According to r²SCAN+D3(BJ), ordered Hf0.25Zr0.75Se1.5Te0.5 [No. 156] ((0001) in-plane biaxial strain of +1.5%) has a volume of 27.4 Å³/atom. At the N12 level, Ni2HfSi2 [No. 139] (constrained to the TiNi2Si2 lattice) shows a density of states within about 0.2 eV of the Fermi level of 0.582 states/eV per atom. At the PET-OMat-S (machine-learned potential) level, CrSbF6 [No. 148] (shear strain of +4.5% between the [1-100] and [0001] directions) (remark: without LO-TO splitting) shows a highest zone-center phonon of 539 cm-1. At the DFT-HSE06 level, tetragonal potassium metaniobate (-1.5% strain applied along the [001] axis) shows a volume of 12.8 Å³/atom. In experiments on unstrained KNbO3 (P4mm), the volume is 12.98 Å³/atom (diffraction). At the r²SCAN+rVV10 level, MoW2GeC4 [No. 156] shows a density of states within about 0.2 eV of the Fermi level of 0.477 states/eV per atom. According to DFT-HSE06, In2AlAg [No. 38] (remark: doubtful: the k-mesh, or the interpolation on it, may be too coarse) has a density of states within about 0.2 eV of the Fermi level of 0.342 states/eV per atom and a mean Fermi velocity of 11.58 10⁵ m/s. According to DFT-HSE06, AuRhZr2 [No. 123] (remark: doubtful: it includes the strain energy of another functional's geometry) has a formation energy of -0.59 eV/atom. According to DFT-HSE06, strontium diiodide [No. 189] has a theoretical band gap of 4.05 eV.